Computed values

YScAlInN₄ (Cm) (under uniaxial strain of +1.2% in the [001] direction) was studied in PET-MAD-S 1.6 (machine-learned potential), where its mean atomic volume equals 12.1 Å³/atom.

Within r²SCAN, Sr₂RuTaO₆ (P4/mmm) (+1.6% equibiaxial strain in (001)) is found to have a net spin moment of 0.11 μB/atom.

CoNi₃Ge₂Si₂ (P4mm) (under uniaxial strain of +1.6% in the [001] direction) was studied in GGA-PBEsol, where its ⟨ε⊥⟩ equals -0.498 %.

BaPbSn2O6 (P4/mmm) (-3% uniaxial strain along [110]) was studied in SevenNet-l3i5 (machine-learned potential), where its mean atomic volume equals 14.2 Å³/atom.

Zr2TiGeO8 (Cm) (-3.6% biaxial strain in the (010) plane) was studied in r²SCAN, where its distance from Zr to its farthest first-shell neighbor equals 2.200 Å and its strain perpendicular to the (010) plane equals 3.050 %.

Within GGA-PBE, LaAs (Fm-3m) (on the lattice of LaSb) is found to have an arithmetic mean of the Voigt and Reuss shear moduli of 26.38 GPa, a polycrystalline Young's modulus (Hill) of 61.23 GPa, a C11 of 60.31 GPa, a C12 of 14.93 GPa and a C44 of 29.18 GPa.

ordered Ta₀.₇₅Nb₀.₂₅Ru (Pmmm) (under 3 GPa pressure) was studied in GGA-PBEsol, where its mean atomic volume equals 15.3 Å³/atom.

Within CHGNet 0.3.0 (machine-learned potential), MgO (F-43m) is found to have a mean atomic volume of 12.5 Å³/atom. In the lab, MgO (Fm-3m) shows a volume of 9.44 Å³/atom (diffraction).

Within GGA-PBEsol, CaCdO2 (P4/mmm) is found to have a density of states within about 0.2 eV of the Fermi energy of 0.101 states/eV per atom.

NaCuH₂O₂ (Pccm) was studied in GGA-PBE (remark: doubtful: the gap is so narrow that the bands may be crossed or inverted), where its calculated Eg equals 0.04 eV.

MoRu₃ (Pm-3m) was studied in r²SCAN+rVV10, where its density of states within about 0.2 eV of the Fermi energy equals 0.868 states/eV per atom, its ⟨vF⟩ equals 5.211 10⁵ m/s, its arithmetic mean of the Voigt and Reuss shear moduli equals 175.4 GPa, its polycrystalline Young's modulus (Hill) equals 446.4 GPa, its C11 equals 475.5 GPa and its C12 equals 252.3 GPa.

Within LDA, NbN (P63mc) is found to have a speed of sound (longitudinal, polycrystalline) of 6.743 km s⁻¹, an isotropic aggregate VS of 2.597 km s⁻¹ and a θD from elastic constants of 375.6 K. In experiments on NbN (hexagonal epsilon-NbN, P63/mmc), the longitudinal speed of sound is 8.77 km/s (ceramic, 300 K, ultrasonic interferometry), the transverse speed of sound is 4.91 km/s (ceramic, 300 K, ultrasonic interferometry) and the Debye temperature is 738 K (ceramic, 300 K, from elastic constants, ultrasonic interferometry).

ordered AuGaSe₁.₅Te₀.₅ (P3m1) was studied in PBE+D3(BJ), where its formation enthalpy equals -0.06 eV/atom.

Within HSE06@PBE, ordered SnS₁.₅Se₀.₅ (Pmc2₁) is found to have a calculated Eg^dir of 1.536 eV.

Within PBE+U, V₂Al₄O₉ (Pbam) is found to have a mean atomic volume of 11.7 Å³/atom.

ordered Mg₀.₇₅Zn₀.₂₅O (Cmmm) (under uniaxial strain of -1.6% in the [010] direction) was studied in GGA-PBE, where its ΔE vs. the undeformed cell equals 1.587 meV per atom and its uniaxial stress (tension positive) equals -3.204 GPa.

Within GGA-PBE, TiTaAl₂ (P4/mmm) is found to have a mean atomic volume of 16.6 Å³/atom.

Within PET-OMat-S (machine-learned potential), CoCu₃ (R-3m) is found to have a C44 of 48.45 GPa, a ν (Hill average) of 0.330, a speed of sound (longitudinal, polycrystalline) of 5.078 km s⁻¹, an isotropic aggregate VS of 2.559 km s⁻¹ and a θD from elastic constants of 378.0 K.

Within rSCAN, Pt (Fm-3m) is found to have a bulk modulus of 272 GPa. Experimentally, it has a bulk modulus of 278.3 GPa (fcc).

cubic BaTiO₃ was studied in GGA-PBEsol, where its calculated Eg^dir equals 1.867 eV. When it is measured, the band gap is 3.41 eV (thermal gap from high-temperature equilibrium conductivity (above 600 C), conductivity minimum vs PO2).

Within r²SCAN0, Pb₃HgSe₄ (R-3m) is found to have a calculated Eg^dir of 1.672 eV.

CaMgFe4O8 (R3m) was studied in GGA-PBE, where its formation enthalpy equals -1.65 eV/atom.

Within WC, ordered Sc₀.₅In₀.₅N (R-3m) (+2.4% equibiaxial strain in (0001)) is found to have a mean atomic volume of 12.4 Å³/atom.

Within LDA, TaC (P-6m2) (in the MoC lattice) is found to have a density of states within about 0.2 eV of the Fermi energy of 0.648 states/eV per atom and a ⟨vF⟩ of 4.497 10⁵ m/s.

ordered MoSe₀.₅Te₁.₅ (P3m1) (-1.5% equibiaxial strain in (0001)) was studied in HSE06@PBE, where its calculated Eg^dir equals 1.462 eV.

Within GGA-PBEsol, Hf₂TaS₃Se₃ (P3m1) is found to have a density of states within about 0.2 eV of the Fermi energy of 0.280 states/eV per atom.

ordered W₀.₅Mo₀.₅Se₂ (P-6m2) was studied in GW (G0W0 from LDA), where its calculated Eg^dir equals 1.711 eV. Measurements on W0.5Mo0.5Se2 (alloy, P63/mmc) find a smallest direct gap of 1.6 eV (80 K, reflectance).

Within MACE-MPA-0 (machine-learned potential), ordered GeSe₀.₅Te₀.₅ (P4/mmm) is found to have a C44 of 17.36 GPa, a ν (Hill average) of 0.259, a speed of sound (longitudinal, polycrystalline) of 4.100 km s⁻¹, an isotropic aggregate VS of 2.339 km s⁻¹ and a θD from elastic constants of 265.1 K.

PtNi₂CuAl₂ (P4mm) was studied in r²SCAN, where its density of states within about 0.2 eV of the Fermi energy equals 0.430 states/eV per atom.

Within LDA (VWN), cubic MoC (Fm-3m) is found to have a calculated Eg of 0.00 eV. Experiment gives it a band gap of 0 eV (NaCl type, a metal, no gap).

Within PET-OMAD-S+D3(BJ) (machine-learned potential), ordered MoS₀.₂₅Se₁.₇₅ (Cm) (under 1 GPa pressure) is found to have a mean atomic volume of 18.1 Å³/atom.

Within PBE+D3(BJ), MoReS₂Se₂ (P3m1) is found to have a mean atomic volume of 18.2 Å³/atom.